Computed values

When trigonal ordered CGe2.5Si2.5 [No. 156] is calculated with revTPSS, the density of states within about 0.4 eV of the Fermi energy is 0.110 states/eV per atom.
We ran GGA-PBE on olivine-type lithium manganese arsenate (+1% strain along [001], no Poisson relaxation) (remark: not the ground state) and found that its average nearest-neighbor distance is 1.847 angstrom, its min. As–1NN distance is 1.702 angstrom and its d_max from As to its first coordination shell is 1.734 angstrom.
When NbAg [Pmma] is calculated with rSCAN, the density of states within about 0.2 eV of the Fermi energy is 0.606 states/eV per atom and the average Fermi velocity is 5.037 10⁵ m/s.
When rhombohedral KAgBrI [No. 160] (pressurized to 1.5 GPa) is calculated with GGA-PBE, the calculated electronic band gap is 2.19 eV.
When hexagonal ordered InGa0.5Al0.5O3 [No. 187] is calculated with SCAN, the average electron effective mass is 0.24 m_0.
When Si2GeSn [P-4m2] (+0.5% biaxial strain in the (110) plane) is calculated with GFN1-xTB (tight binding), the energy relative to the unstrained structure is 0.375 meV/atom and the mean biaxial stress (tension positive) is 0.473 GPa.
We ran r²SCAN+rVV10 on CaSrTi2O6 [Fm-3m] and found that its calculated Eg (direct) is 2.260 eV.
We ran GGA-PBE on rhombohedral Na2Nb2O3S3 [No. 146] and found that its E_form is -1.57 eV/atom.
We ran HSE06@PBE on orthorhombic LiInHf2O6 [No. 25] (pressurized to 6 GPa) and found that its calculated electronic band gap is 3.77 eV.
When orthorhombic Al3PAs2 [No. 36] is calculated with RPBE+D3(BJ) (remark: doubtful), the average electron effective mass is 0.32 m_0.
When rhombohedral ordered Sn0.1Ge0.9 [No. 160] is calculated with SCAN (remark: doubtful), the density of states within about 0.2 eV of the Fermi energy is 0.035 states/eV per atom.
When monoclinic ordered Ga0.75Al0.25N [No. 8] is calculated with GGA-PBE, the harmonic mean of the directional hole effective masses is 0.478 m_0.
We ran GGA-PBEsol on In4NPAs2 [P-42m] (at 1 GPa) and found that its cell volume per atom is 23.5 Å3/atom.
We ran GGA-PBE on Ba2MnS3 [P-6] (on the lattice of Ba2CuS3) and found that its average nearest-neighbor distance is 2.537 angstrom and its average Mn-site bond length (3 nearest neighbors) is 2.280 angstrom.
We ran PBE+D3(BJ) on trigonal ordered In0.5Ga0.5S0.375Se0.625 [No. 156] and found that its harmonic mean of the directional hole effective masses is 0.232 m_0.
When hexagonal ordered ZnS0.25Se0.75 [No. 187] is calculated with r²SCAN, the cell volume per atom is 22.9 Å3/atom.
We ran GGA-PBEsol on calcite-type GaBO3 [R-3c] (+3% biaxial strain in the (10-10) plane, other dimensions held) and found that its energy relative to the unstrained structure is 20.09 meV/atom and its mean biaxial stress (tension positive) is 11.45 GPa.
We ran LDA on rock salt vanadium(II) oxide and found that its density of states within about 0.2 eV of the Fermi energy is 1.149 states/eV per atom and its average Fermi velocity is 4.487 10⁵ m/s.
When monoclinic ordered SnGe1.5Si0.5N4 [No. 8] (+2.4% strain along [001], no Poisson relaxation) is calculated with HSE06@PBE, the calculated electronic band gap is 1.97 eV.
We ran GGA-PBE on ZrTi2PtSi4 [Pm] and found that its E_form is -0.63 eV/atom.
We ran r²SCAN+D3(BJ)-ATM on rhombohedral CaZnC2O6 [No. 148] and found that its static relative permittivity is 9.3.
We ran HSEsol on orthorhombic ScPb2NbO6 [No. 38] and found that its calculated Eg (direct) is 3.815 eV. When ScPb2NbO6 (alloy, Pm-3m) is measured, the band gap is 3.2 eV (optical absorption edge).
When a freestanding sheet of WMo2S6 is calculated with MACE-MPA-0 (machine-learned potential), the E_form is -0.86 eV/atom.
When YBiIn2O6 [P-3m1] is calculated with HSEsol, the calculated Eg (direct) is 3.445 eV.